Simulation summary

crystal & space group & case & theory & remark & result & lab value \\
\hline
CoPdSi2 & P4/mmm & - & r2SCAN & - & DOS within ~0.2 eV of E_F 0.586 states/eV per atom; ⟨v_F⟩ 4.710 10⁵ m/s & - \\
MnB2 & P6/mmm & -1.2% biaxial strain in the (11-20) plane & PBE & not the ground state & DOS within ~0.2 eV of E_F 0.308 states/eV per atom; ⟨v_F⟩ 4.950 10⁵ m/s; spin polarization near the Fermi level 0.50 %; maximum spin magnetic moment on a single atom 1.663 Bohr magnetons; energy relative to the unstrained structure 3.670 meV per atom; average in-plane normal stress (+ tensile, − compressive) -6.892 GPa & unstrained MnB2 (P6/mmm): ordered moment = 2.6 μB (powder, for Mn, neutron diffraction) \\
PtVSi & P63/mmc & - & LDA & - & DOS within ~0.2 eV of E_F 1.028 states/eV per atom; spin polarization near the Fermi level 0.92 %; maximum spin magnetic moment on a single atom 0.070 Bohr magnetons & - \\
Ni5Ga3 & Cmmm & +3% uniaxial strain along [100], other dimensions held & WC & - & DOS within ~0.2 eV of E_F 0.483 states/eV per atom; energy relative to the unstrained structure 7.287 meV per atom; uniaxial stress (+ tensile, − compressive) 6.965 GPa & - \\
Mn5Fe3 & I4/mmm & - & PBEsol & doubtful & DOS within ~0.2 eV of E_F 1.504 states/eV per atom & - \\
alpha-MoSi2 & I4/mmm & +1.6% uniaxial strain along [110], other dimensions held & PBEsol+SOC & - & DOS within ~0.2 eV of E_F 0.088 states/eV per atom & - \\
NiAs-type FeS & - & on the lattice of FeSe & PBE & - & DOS within ~0.2 eV of E_F 1.333 states/eV per atom; spin polarization near the Fermi level -43.15 %; maximum spin magnetic moment on a single atom 2.835 Bohr magnetons & unstrained FeS (NiAs type, P63/mmc): ordered moment = 4 μB (for Fe) \\
MoAg & Cmmm & - & TPSS & - & DOS within ~0.2 eV of E_F 0.724 states/eV per atom; ⟨v_F⟩ 5.467 10⁵ m/s & - \\
ordered LaAl1.5In0.5 & Pmm2 & -2% biaxial strain in the (001) plane & PBE & - & DOS within ~0.2 eV of E_F 0.506 states/eV per atom & - \\
Ir2Co3 & Immm & -2.25% biaxial strain in the (001) plane & PBE & - & DOS within ~0.2 eV of E_F 1.277 states/eV per atom; spin polarization near the Fermi level -24.89 %; maximum spin magnetic moment on a single atom 1.624 Bohr magnetons; energy relative to the unstrained structure 19.08 meV per atom; average in-plane normal stress (+ tensile, − compressive) -10.81 GPa & - \\
Hf2Ge & I4/mcm & -1.5% biaxial strain in the (100) plane & PBE & - & DOS within ~0.2 eV of E_F 0.361 states/eV per atom; energy relative to the unstrained structure 7.654 meV per atom; average in-plane normal stress (+ tensile, − compressive) -4.378 GPa & - \\
CdRuPSb & R3m & on the lattice of CdRuPAs & PBE & - & DOS within ~0.2 eV of E_F 0.613 states/eV per atom; ⟨v_F⟩ 5.215 10⁵ m/s & - \\